Compound  Symmetry  Case  Method  Result  expt.
Ti2Ru3O10  Cmmm  -  r2SCAN meta-GGA  formation energy from the elements -2.0 eV per atom  -
BeAl2O4  R-3  -  DD-RSH-CAM  calculated DD-RSH-CAM minimum direct gap minus fundamental gap 0.06 eV  -
Sc3RuC4  Immm  -  r2SCAN meta-GGA  density 5.12 g/cc; ΔE vs. competing phases -93 meV/atom; cohesive energy E_c 6.69 eV per atom; Fermi-level density of states 0.32 per eV per atom  -
Zr2MnIr5B2  P4/mbm  -  r2SCAN meta-GGA  net spin moment 0.0 μB per atom  -
Au2Al3Bi  P-3m1  -  r2SCAN meta-GGA  formation energy from the elements -0.4 eV per atom  -
α-Ga2O3  R-3c  -  r2SCAN meta-GGA  average volume per atom 10 Å3/atom  Ga2O3 (C2/m): volume = 10.44 Å³/atom (273 K, diffraction)
CsCuSnS3  P2221  -  r²SCAN+rVV10  net spin moment 0.0 μB per atom  -
BaPdS2  I41/amd  -  r²SCAN+rVV10  formation energy from the elements -1.4 eV per atom  -
Na2HfMoO6  P21/c  -  HSE06 hybrid DFT  calculated minimum direct band gap 3.14 eV  -
UPt7Hg2  C2/m  -  r2SCAN meta-GGA  average volume per atom 17 Å3/atom  -
Mg3Cr2F12  P21212  -  HSE06 hybrid DFT  calculated bandgap energy 5.1 eV  -
WZnAl2  I4/mmm  (1 1 2) surface plane, slab: large  RPBE  DFT (RPBE) adsorption energy for H* -0.56 eV  -